{"formula": "CaNiO3", "sg": "Pnma", "xc": "r2SCAN+U", "atomic volume [Å3/atom]": 10.3}
{"formula": "Zr9SiTe15", "sg": "P3m1", "xc": "r²SCAN", "bulk modulus K [GPa]": 27}
{"formula": "monoclinic Ti24Ta2O53", "sg": "C2, no. 5", "xc": "r2SCAN+U", "atomic volume [Å3/atom]": 11.4}
{"formula": "triclinic Cu16Zn8GeSi8Te15S16", "sg": "P1, no. 1", "xc": "r2SCANh", "net magnetization [Bohr magnetons per atom]": 0.00}
{"formula": "cubic LiCdBi", "sg": "F-43m, no. 216", "xc": "r2SCAN+rVV10", "calculated density [g/cm3]": 6.88, "E_compound − E_competing phases [meV per atom]": -38, "cohesive energy (E_coh) [eV atom⁻¹]": 2.15, "DOS at the Fermi level [per eV per atom]": 0.00}
{"formula": "hexagonal Cs5Ir14O28", "sg": "P-6, no. 174", "xc": "r²SCAN", "atomic volume [Å3/atom]": 17.7}
{"formula": "MnIr4", "sg": "P21/c", "xc": "r²SCAN", "atomic volume [Å3/atom]": 14.1}
{"formula": "Zr5N6", "sg": "R-3m", "xc": "PBEsol", "atomic volume [Å3/atom]": 13.0}
{"formula": "cubic LiCuTe", "sg": "F-43m, no. 216", "xc": "r2SCAN+rVV10", "net magnetization [Bohr magnetons per atom]": 0.00}
{"formula": "rhombohedral TiVB2C", "sg": "R3m, no. 160", "xc": "r²SCAN", "calculated density [g/cm3]": 5.07, "E_compound − E_competing phases [meV per atom]": 57, "cohesive energy (E_coh) [eV atom⁻¹]": 6.73, "DOS at the Fermi level [per eV per atom]": 0.28}
{"formula": "rhombohedral Sr3Se2Br2", "sg": "R-3m, no. 166", "xc": "r2SCAN+rVV10", "calculated density [g/cm3]": 4.19, "E_compound − E_competing phases [meV per atom]": 30, "cohesive energy (E_coh) [eV atom⁻¹]": 4.40}
{"formula": "trigonal TiSnB2O3N2", "sg": "P312, no. 149", "xc": "r²SCAN", "net magnetization [Bohr magnetons per atom]": 0.00}
{"formula": "MnFeCo2Ni2GaGe", "sg": "P-4m2", "xc": "r²SCAN", "maximum local magnetic moment [Bohr magnetons]": 3.65, "μ_0M [T]": 1.38, "magnitude of the spin polarisation P at the Fermi energy [%]": 31, "energy by which FM order is favored over the best competing order [meV per magnetic atom]": 62.1}
{"formula": "Hf9SbTe17", "sg": "P3m1", "xc": "r²SCAN", "shear modulus [GPa]": 15, "elastic modulus [GPa]": 36}
{"formula": "orthorhombic BaNi5Ga3", "sg": "Cmme, no. 67", "xc": "r²SCAN", "net magnetization [Bohr magnetons per atom]": 0.00}
{"formula": "(051) orthorhombic CuAl3PN5 surface", "sg": "C2221, no. 20", "xc": "r²SCAN", "surface energy σ [J m-2]": 2.51}
{"formula": "orthorhombic KZn2H5", "sg": "Pnma, no. 62", "xc": "DD-r2SCANH with spin-orbit coupling", "calculated energy band gap [eV]": 6.19}
{"formula": "trigonal Au2Al3Pb", "sg": "P-3m1, no. 164", "xc": "r²SCAN", "net magnetization [Bohr magnetons per atom]": 0.00}
{"formula": "monoclinic KLiCuPO4", "sg": "P21, no. 4", "xc": "r²SCAN", "self-trapped hole level depth [eV]": 2.26, "E_ST(h⁺) [eV]": 1.09}
{"formula": "scheelite ScVO4", "xc": "r2SCAN+U", "calculated energy band gap [eV]": 2.82, "expt.": "ScVO4 (I41/amd): optical gap 3.49 eV (77 K, lowest band of the luminescence excitation spectrum)"}
{"formula": "monazite TbPO4", "xc": "HSE06", "remark": "4f levels left out", "calculated energy band gap [eV]": 7.80}
{"formula": "orthorhombic NbBC", "sg": "Cmcm, no. 63", "xc": "r²SCAN", "net magnetization [Bohr magnetons per atom]": 0.00}
{"formula": "Na2Ge(OH)6", "sg": "R-3", "case": "scheme: MBD-FI, parts: layers", "xc": "HSE06 without dispersion (on r2SCAN+rVV10's structures)", "E_exf (HSE06, no dispersion) [meV Å⁻²]": 4.6}
{"formula": "MnCo2Ni2Al5", "sg": "R-3m", "xc": "r²SCAN", "ΔE_f [eV atom⁻¹]": -0.50}
{"formula": "calciborite (CaB2O4)", "xc": "r²SCAN", "calculated energy band gap [eV]": 6.69}
{"formula": "rhombohedral ZrSnO3", "sg": "R-3, no. 148", "xc": "HSE06", "calculated energy band gap [eV]": 2.94}
{"formula": "(100) cubic Sc5Se6S2 surface", "sg": "P4332, no. 212", "xc": "r2SCAN+rVV10", "surface energy σ [J m-2]": 0.58}
{"formula": "BaPt4Ge12", "sg": "Im-3", "case": "no spin", "xc": "r²SCAN", "shear modulus [GPa]": 18.1, "elastic modulus [GPa]": 51.4}
{"formula": "monoclinic AgInP2O7", "sg": "P21/c, no. 14", "xc": "r²SCAN", "shear modulus [GPa]": 34, "elastic modulus [GPa]": 89}
{"formula": "(310) orthorhombic TlGaO2 surface", "sg": "Ima2, no. 46", "xc": "r²SCAN", "surface energy σ [J m-2]": 0.77}
{"formula": "As4Se3S3", "sg": "Cm", "case": "(100) surface", "xc": "r2SCAN+rVV10", "surface energy σ [J m-2]": 0.19}
{"formula": "orthorhombic TaVO4", "sg": "Cmmm, no. 65", "xc": "r²SCAN", "ΔE_f [eV atom⁻¹]": -2.90}